Simulation summary

formula & symmetry & case & functional & remark & result & lab value \\
\hline
KPtS6I & P312 & -0.75% biaxial strain in the (10-10) plane & DFT (PBEsol) & - & mean atomic volume 27 A^3/atom & - \\
Sc$_2$Ge$_2$Se$_5$ & - & nanosheet, -1% biaxial strain in its plane & r2SCAN+rVV10 & - & ionization energy 5.7 eV & - \\
PdAu$_4$Cu$_3$Sn$_4$ & C2/m, monoclinic & +0.8% uniaxial strain along [010] & DFT-LDA & - & mean atomic volume 17 A^3/atom & - \\
δ-titanium mononitride & - & +1.6% biaxial strain in the (111) plane & GFN1-xTB (tight binding) & - & mean atomic volume 9 A^3/atom & unstrained TiN (Fm-3m): volume = 9.49 Å³/atom (diffraction) \\
GeSiO4 & P2 & - & HSE06@PBE & - & calculated energy band gap 6.4 eV & - \\
wurtzite GaN & P63mc & +1.5% shear strain between [1-100] and [0001] & DFT (PBEsol) & - & lowest Γ-point phonon frequency excluding acoustic modes (imaginary reported as negative) 137.8 cm⁻¹ & - \\
2H-SnS2 & P-3m1 & at 4.5 GPa & DFT-LDA & - & mean atomic volume 20 A^3/atom & - \\
TaNb2PO10 & P-4 & - & DFT (PBE) & doubtful: it includes the strain energy of another functional's geometry & formation energy per atom -2.5 eV per atom & - \\
GeSe (germanium monoselenide) & F$\bar{4}$3m, cubic & - & DFT (PBE) & doubtful: it includes the strain energy of another functional's geometry & ΔE relative to the B1 phase 239.3 meV/atom & - \\
SnGeS$_4$ & P$\bar{3}$m1, trigonal & - & DFT-LDA & - & reciprocal of the direction-averaged inverse hole effective mass 0.658 m_e & - \\
Cd5HgSe5Te & P3m1 & - & DFT-LDA & - & formation energy per atom -0.4 eV per atom & - \\
Ag$_2$AuSn & P3m1, trigonal & +1.5% biaxial strain in the (0001) plane, other dimensions held & RPBE & doubtful & DOS within ~0.2 eV of E$_F$ 0.341 states/eV per atom & - \\
CoNiAl2 & P21 & - & DFT (r2SCAN) & - & mean atomic volume 12 A^3/atom & - \\
δ′-Ti2N & I41/amd & - & DFT (PBEsol) & - & mean atomic volume 12 A^3/atom & volume = 12.58 Å³/atom (diffraction) \\
SrTiO$_3$ (STO) & P4mm, tetragonal & at 15 GPa & DFT (PBEsol) & - & lowest Γ-point phonon frequency excluding acoustic modes (imaginary reported as negative) 131.0 cm⁻¹; average high-frequency dielectric constant 6.279; polarization-averaged long-wavelength refractive index 2.506; optical anisotropy Δn (n$_e$ − n$_o$) 0.000 & SrTiO3 (cubic perovskite, Pm-3m) at ambient pressure: electronic permittivity = 5.1 (single crystal, ellipsometry); SrTiO3 (cubic, Pm-3m) at ambient pressure: refractive index = 2.41 (298 K); SrTiO3 (phase not stated) at ambient pressure: size of the birefringence = 0.001 (single crystal, 99% 18O-substituted, ferroelectric, approximate low-temperature maximum, zero field, rotating analyzer) \\
Ge$_3$Si$_3$N$_8$ & R3, rhombohedral & +2.25% biaxial strain in the (0001) plane, other dimensions held & PET-OMat-S (machine-learned potential) & - & total energy per atom referenced to zero strain 17.36 meV/atom; mean in-plane stress (negative in compression) 11.10 GPa & - \\
MnRh2Lu & Fm-3m & - & DFT (PBEsol) & - & density ρ 11.51 g/cc; ⟨d$_{NN}$⟩ 2.733 Å; cell parameter a 6.312 Å; average nearest-neighbor distance at the 8-coordinate Lu site 2.733 Å & - \\
Bi$_2$Te$_3$ (bismuth(III) telluride) & - & nanosheet & PBE+D3(BJ) & - & formation energy per atom -0.1 eV per atom & - \\
In$_2$PI & R3m, rhombohedral & - & PBE+D3(BJ) & - & m$_e$* 0.41 m_e & - \\
ZnPd$_5$Br$_2$ & - & nanosheet & DFT (PBEsol) & - & vacuum work function 5.0 eV & - \\
wurtzite ZnS & P63mc & - & DFT (PBEsol) & - & G$_{VRH}$ 32.40 GPa; Hill-averaged Young's modulus 84.52 GPa; elastic tensor component C$_{11}$ 114.0 GPa; elastic tensor component C$_{12}$ 51.46 GPa; elastic tensor component C$_{13}$ 44.63 GPa & shear modulus = 33.3 GPa (single crystal), Young's modulus = 87.3 GPa (single crystal), C11 = 122 GPa (single crystal, ultrasonic), C12 = 59 GPa (single crystal, ultrasonic), C13 = 50.9 GPa \\
SnIn & C2/m, monoclinic & on the lattice of AgIn & DFT (PBEsol) & without LO-TO splitting & ω$_{max}$(Γ) 221 cm⁻¹ & - \\
LuInScAlO$_6$ & R3, rhombohedral & - & DFT (r2SCAN) & - & formation energy per atom -3.2 eV per atom & - \\
Ga$_3$PAsSb & P3m1, trigonal & on the lattice of In3PAsSb & DFT (PBEsol) & - & K$_0$ 19 GPa & - \\
TaPtS$_4$ & P2/m, monoclinic & at 6 GPa & PBE+D3(BJ) & - & cell parameter a 5.141 Å; lattice constant b 3.435 Å; lattice parameter c 5.838 Å; density ρ 8.124 g/cc; ⟨d$_{NN}$⟩ 2.412 Å; average nearest-neighbor distance at the 3-coordinate S site 2.426 Å & - \\
HfNb$_5$N$_6$ & C2/m, monoclinic & -0.75% uniaxial strain along [100] & SevenNet-0 (machine-learned potential) & - & mean atomic volume 11 A^3/atom & - \\
epsilon-InSe & P-6m2 & -1% biaxial strain in the (0001) plane & PET-OMAD-S+D3(BJ) (machine-learned potential) & without LO-TO splitting & ω$_{max}$(Γ) 234 cm⁻¹ & unstrained InSe (P-6m2): highest zone-centre phonon = 226 cm⁻¹ (Raman scattering) \\
NiSe & P42/mmc & +3% uniaxial strain along [001] & DFT (PBEsol) & - & lowest Γ-point phonon frequency excluding acoustic modes (imaginary reported as negative) 121.3 cm⁻¹ & - \\
VW & Cmmm, orthorhombic & -4.5% biaxial strain in the (001) plane, other dimensions held & DFT (PBE) & - & calculated energy band gap 0.0 eV & - \\
CsRbPt3S4 & Cmcm & - & MACE-MPA-0+D3(BJ) (machine-learned potential) & - & formation energy per atom -0.8 eV per atom & - \\
PbGe$_3$ & P$\bar{6}$m2, hexagonal & - & DFT (PBEsol) & doubtful: differences from other cells or methods may come from unequal k-meshes, smearings or other settings & lowest Γ-point phonon frequency excluding acoustic modes (imaginary reported as negative) 22.76 cm⁻¹ & - \\
GaB$_5$N$_6$ & P$\bar{6}$2m, hexagonal & - & GFN1-xTB (tight binding) & doubtful: it relaxed to a cell whose proportions differ from the given one's by over 8% & mean atomic volume 11 A^3/atom & - \\